We ran SCAN on Ta3V2CN4 [P3m1, No. 156] and found that its density of states within about 0.2 eV of the Fermi energy is 0.336 states/eV per atom.
We ran r2SCAN+D3(BJ) on YInBr6 [C2, No. 5] and found that its theoretical energy gap is 3.11 eV.
When YAu2Tl [Fm-3m, No. 225] is calculated with mBEEF, the ΔE_f is -0.67 eV atom⁻¹.
We ran DFT (r2SCAN) on Mo2RhCu [Pmmm, No. 47] and found that its average volume per atom is 14.0 Å^3/atom.
We ran DFT (r2SCAN) on SrAu4Ag [F-43m, No. 216] and found that its room-temperature resistivity is 24.0 μΩ·cm.
We ran DFT (PBEsol) on antifluorite dicalcium silicide (uniaxial [001] strain of +1.5%) and found that its energy difference ΔE with respect to the unstrained lattice is 1.655 meV per atom and its uniaxial stress (tension positive) is 1.200 GPa.
We ran hybrid DFT (HSE06) on InSbTe2 [P4/mmm] and found that its average volume per atom is 30.4 Å^3/atom.
When La3SnP4 [Pm-3m] is calculated with HLE17, the theoretical energy gap is 0.00 eV.
Experiment gives unstrained WP2 (Cmc21) a highest zone-centre phonon of 550 cm⁻¹ (single crystal, Raman scattering). When orthorhombic tungsten diphosphide (biaxially strained by -1% in the (001) plane) is calculated with PET-OMAD-S (machine-learned potential) (remark: without LO-TO splitting), the highest phonon wavenumber at q = 0 (without LO–TO splitting) is 527 1/cm.
We ran SevenNet-0 (machine-learned potential) on ZnIn2S2Se2 [C2, No. 5] and found that its lowest optical-branch frequency at the BZ center (negative for an imaginary mode) is 66.20 1/cm.
Experimentally, RbCN (Fm-3m) has a formation enthalpy of -117 kJ/mol (298.15 K). We ran MACE-MPA-0 (machine-learned potential) on RbCN [Pmmn, No. 59] and found that its ΔE_f is -0.29 eV atom⁻¹.
We ran MN12-L on TaAu [P4/nmm, No. 129] (uniaxial strain ∥ [100]: +2.4%, transverse dimensions constant) and found that its density of states within about 0.2 eV of the Fermi energy is 0.733 states/eV per atom and its mean Fermi speed is 5.369 10⁵ m/s.
We ran DFT (r2SCAN) on Ba4AsP [P4/mmm] and found that its c-axis resistivity scaling figure of merit (ρ_0λ) is 33.82 10⁻¹⁶ Ω m².
When Pb6SeSTe4 [C2/m, No. 12] is calculated with DFT (LDA), the max. Γ phonon freq. (computed cell) is 169.0 1/cm and the ΔE_mix vs. P-3m1 Pb3SeTe2 and P-3m1 Pb3STe2 is 0.901 meV per atom.
When Mg2AuCu [Fm-3m, No. 225] is calculated with DFT (LDA), the compression modulus is 96 GPa.
We ran PET-OMAD-S (machine-learned potential) on RbZnLuBr6 [P312, No. 149] and found that its C44 is 5.54 GPa, its Voigt-Reuss-Hill Poisson ratio ν_VRH is 0.347, its longitudinal wave velocity of the polycrystalline aggregate is 2.269 km s⁻¹, its speed of sound (shear waves, polycrystal) is 1.098 km s⁻¹ and its Debye temperature (elastic) is 113.0 K.